LuPt2In [C2/m]; r²SCAN; net spin moment 0.0 μ_B/atom
pyrargyrite (silver thioantimonite), gap: HSE06, wavelength: 589, thickness: 500; r²SCAN+rVV10 with independent particles and HSE06's gap; ion-clamped dielectric constant within the independent-particle approximation (IPA) 8.21
Co₂RbSb₂ [I4/mmm]; r²SCAN+rVV10; ΔEf -0.1 eV/atom
Ni₈O₁₇Rb₉ [Imm2], compare: mixture; RPBE; V_RPBE 22.61 Å³ per atom; RPBE formation energy -1.024 eV/atom; maximum local magnetic moment (RPBE) 0.74 μB
CuMnS₂Tl [Cccm], double counting: following, kelvin: 600; PBEsol+DMFT at 600 K, paramagnetic; DMFT bandgap Eg in the PM phase 1.2 eV; maximum persistent local magnetic moment along one axis in the paramagnetic state (DMFT) 4.6 μB; largest DMFT instantaneous on-site magnetic moment (z component) 4.66 μB
BiLaMn₂O₆ [C2]; r²SCAN; largest atomic magnetic moment 3.71 μB; μ0M 0.77 T; unsigned degree of spin polarisation at EF 100 %; energy gain of the FM state over the most stable alternative spin configuration 58 meV per magnetic atom
dinickel silicide (Ni₂Si) [C2/m]; r²SCAN; mass density 7.55 g/cc; E_compound − E_competing phases 29 meV/atom; cohesive energy per atom 5.16 eV/atom; Fermi-level density of states 0.48 per eV per atom [measured: Ni2Si (orthorhombic, Pnma): density 7.4 g/cm³ (298 K)]
KVO2 [I-42d]; GGA-PBEsol; atomic volume 15 Å³ per atom
HgMnO₆V₂ [I4/mmm]; PBEsol, on the structure from r²SCAN+U, of the electrons alone; refractive index n (PBEsol) 1.929; birefringence Δn calculated with PBEsol 0.115
Ag₂O₆TeTi [R3]; GGA-PBE; atomic volume 14 Å³ per atom
LiMg₂Y [Fm3̄m]; r²SCAN; atomic volume 24 Å³ per atom
As₃CoMn₃Pd₂ [Amm2]; r²SCAN; atomic volume 15 Å³ per atom
Cs3Fe2O5 [C2]; r²SCAN+U; ΔEf -1.6 eV/atom
Ni₂OsTa₃W₂ [P4mm]; GGA-PBE; ΔEf -0.2 eV/atom
boron oxyfluoride (BOF) [Pbca]; r²SCAN+D4; net spin moment 0.0 μ_B/atom
ClK₃O [R3̄]; r²SCAN; atomic volume 29 Å³ per atom
Ag₂BaCsTe₄ [I4mm]; r²SCAN; atomic volume 34 Å³ per atom
NaCl-type GeTh; r²SCAN+rVV10; atomic volume 28 Å³ per atom [measured: volume 27.45 Å³/atom (diffraction)]
La₃Li₄Sn₄ [Immm]; r²SCAN; mass density 5.50 g/cc; cohesive energy per atom 3.60 eV/atom; Fermi-level density of states 0.262 per eV per atom
Bi₂CdSe₄ [C2/m]; r²SCAN with spin-orbit coupling; r²SCAN spin-splitting energy ΔE at the VBM 0.000 meV; αR (VBM, r2SCAN) 0.00 eV Å; CBM spin splitting (r2SCAN) 0.000 meV; Rashba parameter at the conduction band minimum (r2SCAN) 0.00 eV Å; r2SCAN VBM valley splitting 0.000 meV
Ba₂(OH)₄·3H₂O [Pm]; r²SCAN+rVV10; ΔEf -1.5 eV/atom
Ni₃P₂Sn [Cmc2₁]; r²SCAN; ΔEf -0.4 eV/atom
Ag₃Ca₂Zn₁₄ [R3m]; r²SCAN; ΔEf -0.2 eV/atom
ordered MgHf₀.₅Ti₀.₅O₃ [R3]; DD-r²SCANH with spin-orbit coupling; DD-r2SCANH minimum direct gap minus fundamental gap 0.03 eV
BaCuMnP₂ [P4₂/mmc]; r²SCAN; net spin moment 0.8 μ_B/atom
potassium cyanide (KCN) [I4mm]; PBE0; calculated bandgap 7.2 eV
Sr2YOsO6 [P21/c]; r²SCAN; ΔEf -2.8 eV/atom
thorium nitride fluoride (ThNF) [F4̄3m]; HSE; atomic volume 15 Å³ per atom
Ag₂BaO₄Si [I4̄2m]; HSE; atomic volume 15 Å³ per atom
ordered MnSe₀.₅S₀.₅ [R3m]; HSE; calculated bandgap 3.0 eV
KMnO₂ [P2₁/m]; r²SCANh; largest atomic magnetic moment 3.25 μB; μ0M 0.00 T; energy gain of the FM state over the most stable alternative spin configuration -59 meV per magnetic atom
Mn2CoPt4 [P2/m]; r²SCAN; net spin moment 0.0 μ_B/atom